Computed values

DFT-PBEsol gives Mo1 Na2 O6 Ti1 (R3, No. 146) a cell volume per atom of 11.3 A^3/atom.
PET-MAD-S 1.6 (machine-learned potential) gives NbP (P63/mmc) a cell volume per atom of 15.9 A^3/atom.
EAM (force field) predicts that purple plague (gold dialuminide) (+0.75% uniaxial strain along [001]) has a cell volume per atom of 19.8 A^3/atom. In experiments on unstrained AuAl2 (Fm-3m), the volume is 18.00 Å³/atom (diffraction).
SevenNet-0+D3(BJ) (machine-learned potential) gives Bi2 Se1 Te2 (R-3m, No. 166) a cell volume per atom of 31.7 A^3/atom.